DFT results

## HgZnSeTe (space group Pmm2)
PBEsol results
volume per atom: 28.2 Å³/atom

## Ni3Co4Mn (space group P-4m2)
MEAM (force field) results
remark: without LO-TO splitting
highest Γ-point phonon frequency: 304 cm⁻¹

## alpha-beryllium chloride
LDA results
volume per atom: 19.8 Å³/atom
lab value: volume 22.58 Å³/atom (diffraction)

## fluorite-type CoSi2 (space group Fm-3m)
GFN1-xTB (tight binding) results
volume per atom: 13.7 Å³/atom
lab value: volume 12.87 Å³/atom (diffraction)

## Fe4P (space group Pm-3m)
PW91 results
remark: doubtful: it includes the strain energy of another functional's geometry
ΔE_f: 0.52 eV atom⁻¹

## MnCdGeO4 (space group Imma), biaxially strained by +2.4% in the (001) plane, cell otherwise fixed
PBEsol results
magnetization M: 0.00 μB/atom

## ZnSr2N2 (space group I4/mmm), biaxially strained by +2% in the (100) plane, cell otherwise fixed
PBEsol results
calculated band gap E_g: 0.63 eV

## Cd4HgS5 (space group P3m1), +1.6% uniaxial strain along [0001]
PET-OMAD-S (machine-learned potential) results
volume per atom: 25.0 Å³/atom

## MnIr (space group P4/mmm), -2.4% equibiaxial strain in (001)
PBEsol results
lattice constant a: 2.600 angstrom
unit-cell parameter c: 3.643 angstrom
ρ: 16.66 g/cm^3
mean nearest-neighbour (NN) spacing: 2.588 angstrom
shortest center-to-vertex distance in the Ir coordination polyhedron: 2.588 angstrom
largest Ir–ligand distance in the first coordination shell: 2.600 angstrom
lab value: unstrained MnIr (P4/mmm): a = 2.726, c = 3.643 Å (diffraction)

## Al2In2S5O (space group C2), under uniaxial strain of +2% in the [100] direction, other dimensions fixed
PBE results
electron effective mass m*: 0.13 m0

## VHf2CN2 (space group Imm2), biaxially strained by -4.5% in the (010) plane, cell otherwise fixed
r2SCAN results
remark: not the ground state; doubtful
calculated band gap E_g: 0.00 eV

## Pt3S2Se4 (space group C2/m), -1.6% equibiaxial strain in (001)
PBE+D3(BJ) results
lattice constant a: 6.314 angstrom
b lattice parameter: 10.94 angstrom
unit-cell parameter c: 4.956 angstrom
ρ: 9.366 g/cm^3
mean nearest-neighbour (NN) spacing: 2.445 angstrom
shortest center-to-vertex distance in the S coordination polyhedron: 2.398 angstrom

## AlGa2Sc3N6 (space group Cm), at 12 gigapascals
PET-OMat-S (machine-learned potential) results
volume per atom: 11.7 Å³/atom

## CaSn3O4, sheet, on the lattice of PbSn3O4
HSE06@PBE results
calculated min. direct gap: 2.529 eV

## chalcopyrite zinc silicon arsenide, biaxially strained by -3% in the (100) plane, cell otherwise fixed
PBEsol results
mean nearest-neighbour (NN) spacing: 2.339 angstrom
shortest center-to-vertex distance in the Si coordination polyhedron: 2.322 angstrom
largest Si–ligand distance in the first coordination shell: 2.326 angstrom

## ScLaF6 (space group P-3m1)
PBEsol results
remark: doubtful
electron effective mass m*: 7.64 m0

## ordered W0.5Mo0.5Si2 (space group Cmme)
PBE results
D(E) averaged from about 0.4 eV below to about 0.4 eV above E_F: 0.129 states/eV per atom

## Ni2PtFe (space group Pmmm), -1.2% equibiaxial strain in (001)
LDA results
largest Pt–ligand distance in the first coordination shell: 2.619 angstrom
ε_⊥ (normal to the (001) plane): 1.235 %

## Sr3AsBi (space group Pm-3m), at 4.5 GPa
PBE results
volume per atom: 36.0 Å³/atom

## SnWTe4 (space group P-6m2)
rev-vdW-DF2 results
ρ: 8.005 g/cm^3
mean nearest-neighbour (NN) spacing: 2.918 angstrom
lattice constant a: 3.611 angstrom
unit-cell parameter c: 14.93 angstrom
mean distance d_avg of the 3 nearest atoms from the Te site: 2.918 angstrom

## TaSi3C4 (space group P3m1), uniaxial [0001] strain of +1.6%
PBE+SOC results
D(E) averaged from about 0.2 eV below to about 0.2 eV above E_F: 0.357 states/eV per atom

## GaIn2P3 (space group Imm2)
PBEsol results
directionally averaged hole effective mass (harmonic mean): 0.146 m0

## Zn3S2Se (space group Cm), Imm2 ordering
LDA results
lattice constant a: 6.605 angstrom
b lattice parameter: 11.45 angstrom
unit-cell parameter c: 3.814 angstrom
ρ: 4.785 g/cm^3
mean nearest-neighbour (NN) spacing: 2.314 angstrom

## Pt4S3Se4Te (space group Pm), -1% biaxial strain in the (001) plane
PBE results
remark: doubtful: the gap is so narrow that the bands may be crossed or inverted
calculated band gap E_g: 0.03 eV

## MnLiK2F6 (space group Fm-3m)
PBE+U results
magnetization M: 0.40 μB/atom

## MnNiAgO4 (space group Imma)
PBE+U results
lattice constant a: 5.933 angstrom
b lattice parameter: 6.307 angstrom
unit-cell parameter c: 8.682 angstrom

## WMo2O9 (space group P-3m1)
r2SCAN results
volume per atom: 13.6 Å³/atom

## BeInN (space group P21/c)
PET-MAD-S 1.6 (machine-learned potential) results
K_0: 68 GPa

## Ta2Mo2CN3 (space group P3m1)
MACE-MPA-0 (machine-learned potential) results
volume per atom: 10.7 Å³/atom

## SnHfS2Se2 (space group P2/m), +0.5% equibiaxial strain in (100)
PBE+D3(BJ) results
lattice constant a: 5.902 angstrom
b lattice parameter: 3.713 angstrom
unit-cell parameter c: 6.588 angstrom
ρ: 5.982 g/cm^3
mean nearest-neighbour (NN) spacing: 2.616 angstrom
shortest center-to-vertex distance in the Hf coordination polyhedron: 2.550 angstrom

## HgSiN2 (space group P3m1), biaxially strained by +2.4% in the (11-20) plane, cell otherwise fixed
PBE results
remark: doubtful
D(E) averaged from about 0.2 eV below to about 0.2 eV above E_F: 0.133 states/eV per atom
E(ε) − E(0): 14.64 meV per atom

## K5NBr2 (space group P4/mmm), at 2 gigapascals
PBE+D3 results
remark: doubtful
D(E) averaged from about 0.2 eV below to about 0.2 eV above E_F: 0.134 states/eV per atom